{"formula": "Cu₂AlGaTe₄", "sg": "I4̄, No. 82", "xc": "SCAN", "theoretical band gap [eV]": 0.9, "experiment": "Cu2AlGaTe4 (alloy, I-42d): band gap = 1.42 eV (nanostructure)"}
{"formula": "Mg₂ZnCd₂S₂Te₃", "sg": "Cm, No. 8", "xc": "r²SCAN+D3(BJ)-ATM", "theoretical band gap [eV]": 1.3}
{"formula": "AlB2-type manganese diboride", "xc": "HISS", "theoretical band gap [eV]": 0.0, "experiment": "band gap = 0 eV (a metal, no gap)"}
{"formula": "RaPdBr₆", "sg": "R3̄m, No. 166", "xc": "B3LYP+SOC", "theoretical band gap [eV]": 1.3}
{"formula": "Nb₂FePtSn₂", "sg": "I4̄2d, No. 122", "case": "+1.5% biaxial strain parallel to (100)", "xc": "r²SCANh", "theoretical band gap [eV]": 1.2}
{"formula": "Ba₂SrCdS₄", "sg": "P2/m, No. 10", "xc": "DD-r²SCANH", "theoretical band gap [eV]": 3.5}
{"formula": "dicalcium cuprate", "sg": "Immm, No. 71", "xc": "HSEsol", "theoretical band gap [eV]": 0.0, "experiment": "band gap = 1.7 eV (electron spectroscopy)"}
{"formula": "Mn2NiPt9", "sg": "P-3m1", "case": "+2.4% biaxial strain in the (0001) plane, other dimensions held", "xc": "WC", "theoretical band gap [eV]": 0.0}